{"formula": "Cs2FeGaS4", "sg": "C2", "case": "-1.5% biaxial strain in the (001) plane", "xc": "WC", "net magnetic moment μ [Bohr magnetons per atom]": 0.00}
{"formula": "Fe3Ni3Pt2", "sg": "Pmmm", "case": "[100], [010] shear strain component = +3%", "xc": "r2SCAN", "net magnetic moment μ [Bohr magnetons per atom]": 1.55}
{"formula": "Hg4Cr2As3I3", "sg": "Pm", "case": "+0.75% biaxial strain in the (100) plane", "xc": "LDA", "net magnetic moment μ [Bohr magnetons per atom]": 0.66}
{"formula": "CeGa6Pd", "sg": "P4/mmm", "xc": "PBE", "net magnetic moment μ [Bohr magnetons per atom]": 0.08, "experiment": "saturation moment per atom 0.1375 μB (layered tetragonal, single crystal, in a saturating field, 2 K, SQUID magnetization)"}
{"formula": "PdV3Zn8", "sg": "P4/mmm", "xc": "PBEsol", "remark": "not the ground state; doubtful", "net magnetic moment μ [Bohr magnetons per atom]": 0.05}
{"formula": "α-manganese telluride", "sg": "P6_3/mmc", "xc": "PBEsol", "remark": "not the ground state", "net magnetic moment μ [Bohr magnetons per atom]": 2.04}
{"formula": "thiospinel magnesium thiochromite", "xc": "PBEsol", "net magnetic moment μ [Bohr magnetons per atom]": 0.86}
{"formula": "AgCeCuGe2", "sg": "I-4m2", "case": "(001) plane strained biaxially by -1%", "xc": "PBE", "net magnetic moment μ [Bohr magnetons per atom]": 0.14}